Computed values

PET-OMAD-S+D3(BJ) (machine-learned potential) run on Ca₂GeI₆ (R-3m, no. 166) finished: average volume per atom = 34.5 Å^3/atom
GFN1-xTB (tight binding) run on ordered Si₀.₅Ge₀.₅ (Amm2, no. 38), +1.5% shear strain between [100] and [001] (remark: without LO-TO splitting) finished: ω_max(Γ) = 431 1/cm [measured: Si0.5Ge0.5 (diamond-type random alloy, Fd-3m): highest zone-centre phonon 490 cm⁻¹ (film, 300 K, Raman scattering)]